Calculated properties

## Ni$_3$CoGe$_2$Si$_2$ in Pm, +3% uniaxial strain along [010], other dimensions held
DFT (PBEsol) results
computed VBM–CBM gap: 0.00 eV

## AlInMgO$_4$ in R3m, +1% uniaxial strain along [1-100]
r2SCAN meta-GGA results
computed VBM–CBM gap: 3.04 eV

## Ta$_2$O$_5$ in Pmmn
HSE06@PBE results
computed VBM–CBM gap: 4.09 eV
experiment: Ta2O5 (phase not stated): band gap = 4.2 eV (300 K)

## Cd3HgS4 in P3m1
HSE06@PBE results
computed VBM–CBM gap: 1.46 eV

## CsNiCl3-type CdCsBr$_3$, +5.4% shear strain between [11-20] and [1-100]
GLLB-SC results
computed VBM–CBM gap: 4.86 eV
experiment: unstrained CdCsBr3 (P63/mmc): optical gap = 4.1 eV (experimental value quoted from earlier work)

## Nb$_5$TaZrN$_7$ in Cm
DFT (PBEsol) results
computed VBM–CBM gap: 0.00 eV

## scheelite-type AgTcO4 in I41/a, +3% uniaxial strain along [001]
HSE06 hybrid DFT results
computed VBM–CBM gap: 2.69 eV

## MgHg3ZnTe5 in Cm
HSE06@PBE results
computed VBM–CBM gap: 0.89 eV

## W$_3$Nb in Cmmm
LDA+SOC results
computed VBM–CBM gap: 0.00 eV

## TaInSrBaO$_6$ in F$\bar{4}$3m
DFT (PBE) results
computed VBM–CBM gap: 4.03 eV

## MoZrS$_4$ in P$\bar{6}$m2
GFN1-xTB (tight binding) results
remark: doubtful: it relaxed to a cell whose proportions differ from the given one's by over 8%
computed VBM–CBM gap: 0.48 eV

## CdHgS$_2$ in P6$_3$mc, +2.25% shear strain between [0001] and [11-20]
B3PW91 results
computed VBM–CBM gap: 1.33 eV

## CaCN$_2$ in R$\bar{3}$m
GW (G0W0 from PBE) results
computed VBM–CBM gap: 5.41 eV

## TiPbO$_3$ in P4mm
PBE0 results
computed VBM–CBM gap: 3.47 eV

## cubic ZrCaO$_3$
HSE06@PBE results
computed VBM–CBM gap: 5.26 eV

## ScLuO3 in P3m1, +2.4% biaxial strain in the (0001) plane, other dimensions held
DFT-LDA results
computed VBM–CBM gap: 3.46 eV

## Ti$_2$CaPbO$_6$ in P4/mmm
HSE06 hybrid DFT results
computed VBM–CBM gap: 2.72 eV

## AlGaO$_3$ in Cm, +0.75% biaxial strain in the (001) plane
DFT (PBE) results
computed VBM–CBM gap: 3.19 eV
experiment: AlGaO3 (alloy, R-3c): band gap = 6.45 eV (film, XPS energy-loss onset)

## GeGaInSe4 in I-4m2, tetragonal
DFT (PBE) results
computed VBM–CBM gap: 0.00 eV

## InSb in P4/mmm
vdW-DF-C09 results
computed VBM–CBM gap: 0.00 eV
experiment: InSb (zincblende, F-43m): band gap = 0.17 eV (300 K)

## Al2InGaO6 in P-6m2
HSE06@PBE results
computed VBM–CBM gap: 3.35 eV

## rock-salt YN in Fm-3m
GW (G0W0 from PBEsol) results
computed VBM–CBM gap: 0.71 eV
experiment: band gap = 1.5 eV

## 1T-HfS2 in P-3m1, -1.5% biaxial strain in the (0001) plane, other dimensions held
GW (G0W0 from PBE) results
computed VBM–CBM gap: 1.64 eV
experiment: unstrained HfS2 (CdI2-type layered hexagonal, P-3m1): band gap = 2.01 eV (single crystal, 300 K, optical absorption)

## Zn2PI, sheet, on the lattice of Zn2PBr
PBE+D3(BJ) results
computed VBM–CBM gap: 1.20 eV